Simulation summary

When RbBaPO4 (rubidium barium phosphate) (#62) is calculated with r2SCAN+rVV10, the volume is 16 Å³/atom.
When CaCu4Al2 (#139) is calculated with r2SCAN, the volume is 15 Å³/atom.
When Mn2Co3Ge (#164) is calculated with r2SCAN, the volume is 11 Å³/atom.
We ran r2SCAN+rVV10 on Ag2HgSnSeS3 (Cm) and found that its volume is 25 Å³/atom.
When GaAsO4 (C2221) is calculated with r2SCAN, the volume is 15 Å³/atom. Experimentally, GaAsO4 (P3121) has a volume of 13.61 Å³/atom (173 K, diffraction).
We ran r2SCAN on Pr2Al2Ge (#71) and found that its volume is 24 Å³/atom.
When Ag8Cd16Al7SbS32 (#121) is calculated with HSEsol, the volume is 23 Å³/atom.
We ran HSE06 on Zn2In2O5 (#160) and found that its volume is 13 Å³/atom.